DFT results

bcc Fe (Im-3m, cubic) by WC -> density of states within about 0.2 eV of the Fermi level 0.968 states/eV per atom, mean Fermi velocity 4.034 10⁵ m/s, spin polarisation near the Fermi level 46.54 %, largest spin moment on one atom 2.193 μB [experiment: ordered moment 2.2 μB (for Fe, neutron scattering)]
tetragonal Cu2NI (P-4m2, tetragonal) by r²SCAN+rVV10 -> density of states within about 0.2 eV of the Fermi level 0.667 states/eV per atom, mean Fermi velocity 3.127 10⁵ m/s
cubic LaCu2In (Fm-3m, cubic), uniaxial [111] strain of -4.5%, laterally clamped by WC -> density of states within about 0.2 eV of the Fermi level 0.355 states/eV per atom, mean Fermi velocity 5.218 10⁵ m/s, energy relative to the unstrained cell 21.07 meV/atom, uniaxial stress, positive in tension -8.360 GPa
hexagonal MoReS4 (P-6m2, hexagonal), P = 2 GPa by LDA -> density of states within about 0.2 eV of the Fermi level 0.503 states/eV per atom
trigonal Ba2TiVS6 (P-3m1, trigonal), -0.75% [11-20] uniaxial strain by PBEsol (remark: doubtful) -> density of states within about 0.2 eV of the Fermi level 0.334 states/eV per atom
trigonal FeCoPd (P3m1, trigonal) by TPSS -> density of states within about 0.2 eV of the Fermi level 1.108 states/eV per atom, mean Fermi velocity 2.632 10⁵ m/s, spin polarisation near the Fermi level -72.50 %, largest spin moment on one atom 2.848 μB
rock-salt YS (Fm-3m) by r²SCAN -> density of states within about 0.2 eV of the Fermi level 0.420 states/eV per atom, mean Fermi velocity 9.342 10⁵ m/s
FePtNi (P3m1), +0.8% biaxial strain in the (11-20) plane by PBEsol -> density of states within about 0.2 eV of the Fermi level 0.872 states/eV per atom, mean Fermi velocity 3.980 10⁵ m/s, spin polarisation near the Fermi level -58.21 %, largest spin moment on one atom 2.782 μB
hexagonal AlPN2 (P-6m2, hexagonal) by revPBE -> density of states within about 0.2 eV of the Fermi level 0.383 states/eV per atom
monoclinic In4PAsSb2 (Cm, monoclinic), (001)-plane biaxial strain: +3% by PBE (remark: doubtful) -> density of states within about 0.2 eV of the Fermi level 0.037 states/eV per atom
monoclinic MnCoAs4 (P2/m, monoclinic), (001)-plane biaxial strain: +1% by LDA -> density of states within about 0.2 eV of the Fermi level 0.533 states/eV per atom, spin polarisation near the Fermi level -55.04 %, largest spin moment on one atom 0.605 μB
La2IrCuSb4 (P-4m2) by PBEsol -> density of states within about 0.2 eV of the Fermi level 0.645 states/eV per atom
cubic LaFeO3 (Pm-3m, cubic) by RPBE -> density of states within about 0.2 eV of the Fermi level 0.473 states/eV per atom, spin polarisation near the Fermi level -53.94 %, largest spin moment on one atom 2.809 μB [experiment: LaFeO3 (orthorhombic perovskite, Pnma): ordered moment 4.6 μB (for Fe)]
trigonal CdSiCSe (P3m1, trigonal), lattice fixed to that of CdSiCS by LDA -> density of states within about 0.2 eV of the Fermi level 0.321 states/eV per atom, mean Fermi velocity 3.688 10⁵ m/s
orthorhombic Au8S (Immm, orthorhombic) by PBEsol -> density of states within about 0.2 eV of the Fermi level 0.333 states/eV per atom
tetragonal Ru2PtCuAl2 (P4mm, tetragonal) by PBE (remark: not the ground state) -> density of states within about 0.2 eV of the Fermi level 0.589 states/eV per atom, spin polarisation near the Fermi level -1.88 %, largest spin moment on one atom 1.204 μB